Computed values

According to PET-MAD-S 1.6+D3(BJ) (machine-learned potential), Sr3SSe2 (P-3m1) (at 2 GPa) has a volume of 28.1 Å³/atom.
According to PET-OMat-S+D3(BJ) (machine-learned potential), Zn4PbSe5 (Imm2) has a formation energy of -0.55 eV/atom.
At the HSE06 level, AgCsS (P4/nmm) shows a computed smallest direct gap of 1.864 eV.
According to PBEsol, SnBaNaK (F-43m) has a computed smallest direct gap of 0.695 eV.
At the TM level, delafossite AlAgO2 (R-3m) ((10-10)-plane biaxial strain: +0.8%) shows a volume of 11.1 Å³/atom. As measured, unstrained AlAgO2 (P63/mmc) has a volume of 11.09 Å³/atom (diffraction).
At the TPSS level, Pd2Ti (I4/mmm) (-3% axial strain along [001] at fixed cross-section) shows a density of states within about 0.2 eV of the Fermi level of 0.672 states/eV per atom, a mean Fermi velocity of 3.255 10⁵ m/s, an energy relative to the unstrained cell of 13.07 meV/atom and a uniaxial stress, positive in tension of -8.799 GPa.
According to r²SCAN, LaCo2Ge2 (I4/mmm) (on the lattice of LaAu2Ge2) has a net magnetic moment of 0.56 μB/atom.
According to HSE06, MgPbP2 (I-42d) (remark: doubtful: it includes the strain energy of another functional's geometry) has a formation energy of -0.16 eV/atom.